Formula; Symmetry; System; Functional; Remark; Result; measured
Cu₃Co; R3̄m; -; EAM (force field); -; "shear modulus (Hill average) 53.77 GPa; Young's modulus (Hill average) 142.3 GPa; elastic constant C11 233.9 GPa; elastic constant C12 99.93 GPa; elastic constant C13 75.82 GPa; elastic constant C33 239.0 GPa"; -
elemental lead; Im3̄m; -; optB86b-vdW; doubtful; energy relative to the fcc structure 22.22 meV/atom; -
rock-salt gallium monophosphide; -; -; revPBE; -; volume 17.5 Å³ per atom; GaP (F-43m): volume = 20.24 Å³/atom (diffraction)
ordered In₀.₅Ga₀.₅P; P4̄m2; -; PBEsol; -; volume 22.6 Å³ per atom; -
B20 cobalt monogermanide; P2₁3; at 20 GPa; PBE; -; "lattice constant a 4.483 Å; density 9.696 g/cm³; mean distance to the nearest neighbour 2.338 Å; shortest distance from Ge to its first shell of neighbours 2.338 Å; longest distance from Ge to its first shell of neighbours 2.778 Å; change in volume -9.235 %"; "CoGe (Ni3Sn4 type, C2/m) at ambient pressure: density = 8.24 g/cm³ (pycnometric); CoGe (cubic B20 (FeSi type), P213) at ambient pressure: a = 4.637 Å (powder, earlier published value)"
ordered Sc₀.₅Al₀.₅N; R3̄m; -; HSEsol+SOC; -; theoretical smallest direct gap 3.857 eV; -
Al₃InAs₂N₂; C2; -; PBEsol; -; theoretical band gap 0.87 eV; -
MnCoFe₂B₄; Pm; -; PBEsol; -; energy of formation -0.47 eV per atom; -
NbZr2O6; P-3m1; +3.6% biaxial strain in the (0001) plane, other dimensions held; r2SCAN; -; "mean distance to the nearest neighbour 2.209 Å; shortest distance from Zr to its first shell of neighbours 2.235 Å; longest distance from Zr to its first shell of neighbours 2.261 Å"; -
LiAgPd₂; Fm3̄m; constrained to the Pd₂AgCu lattice; LDA; -; mean Fermi velocity 3.241 10⁵ m/s; -
Ni₈PdPtFe₂; P2/m; ε_biax = +2% in the (001) plane; PBE; -; "longest distance from Ni to its first shell of neighbours 2.743 Å; strain normal to the (001) plane -1.496 %"; -
SrZrRu6Si4; P6/mmm; at 8 GPa; r2SCAN; -; density of states within about 0.4 eV of the Fermi level 0.757 states/eV per atom; -